First-principles data

| Compound | Symmetry | Case | Functional | Remark | Result | lab value |
|---|---|---|---|---|---|---|
| AlCsS<sub>2</sub> | C2/c, no. 15 | uniaxial strain ∥ [010]: +2.4%, transverse dimensions constant | GGA-PBEsol | without LO-TO splitting | highest zone-center phonon 516 cm-1 | - |
| ordered CaIn<sub>2</sub>Si<sub>1.5</sub>Ge<sub>0.5</sub> | Cm, no. 8 | - | GGA-PBEsol | - | longitudinal speed of sound in a polycrystal 4.316 km/s; transverse speed of sound in a polycrystal 2.421 km/s; elastic Debye temperature 278.8 K | - |
| AuCu<sub>3</sub>Pd<sub>2</sub> | P4/mmm, no. 123 | - | r²SCAN | - | lowest optical phonon at the zone centre (negative if imaginary) 87.00 cm⁻¹ | - |
| AsCuNaO<sub>4</sub> | I-4, no. 82 | - | HSE | doubtful | hole mass (harmonic mean over directions) 3.396 m_e | - |
| AlNi<sub>2</sub> | Cmc2<sub>1</sub>, no. 36 | at 2.5 GPa | optB86b-vdW | - | density of states within about 0.2 eV of the Fermi level 0.732 states/eV per atom | - |
| Mo<sub>2</sub>NbReSe<sub>8</sub> | Pmm2, no. 25 | - | rVV10 | - | volume 21 Å³/atom | - |
| AgAlScSn | Pmmm, no. 47 | lattice fixed to that of ScAgGaSn | HSE | - | density of states within about 0.2 eV of the Fermi level 0.272 states/eV per atom; mean Fermi velocity 8.861 10⁵ m/s | - |
| rock-salt CdS | Fm-3m | +1% uniaxial strain along [110], other dimensions held | GGA-PBEsol | - | energy relative to the unstrained cell 0.767 meV/atom; uniaxial stress, positive in tension 1.286 GPa | - |
| Ag<sub>3</sub>Al<sub>2</sub>Cu<sub>3</sub> | P-62m, no. 189 | - | GGA-PBEsol | - | bulk modulus 128 GPa | - |
| orthorhombic LaO<sub>3</sub>Sc | - | uniaxial strain ∥ [010]: +2.4%, transverse dimensions constant | HSE | - | computed band gap 5.8 eV | unstrained LaO3Sc (Pnma): band gap = 6.0 eV (onset of optical conductivity) |
| Mn<sub>4</sub>RuTa | F-43m, no. 216 | - | r²SCAN | - | density of states within about 0.2 eV of the Fermi level 0.876 states/eV per atom | - |
| Hg<sub>2</sub>S<sub>3</sub>Zn | Cc, no. 9 | - | Stillinger-Weber (force field) | - | shear modulus (Hill average) 22.50 GPa; Young's modulus (Hill average) 61.07 GPa; Poisson's ratio (Hill average) 0.357; longitudinal speed of sound in a polycrystal 3.887 km/s; transverse speed of sound in a polycrystal 1.832 km/s; elastic Debye temperature 215.1 K | - |
| ordered MgS<sub>0.5</sub>Se<sub>0.5</sub> | I4<sub>1</sub>/amd, no. 141 | at 2 GPa | SevenNet-l3i5 (machine-learned potential) | - | volume 19 Å³/atom | - |
| AsBiLa<sub>2</sub> | R-3m, no. 166 | - | MACE-MPA-0 (machine-learned potential) | - | volume 33 Å³/atom | - |
| MoNb<sub>2</sub>Zn | P4/mmm, no. 123 | -2.25% uniaxial deformation along [110] | r²SCAN | doubtful | mean Fermi velocity 4.295 10⁵ m/s | - |
| K<sub>2</sub>PtSe<sub>2</sub> | Immm, no. 71 | lattice fixed to that of K<sub>2</sub>PtS<sub>2</sub> | HSE | - | computed band gap 2.1 eV | - |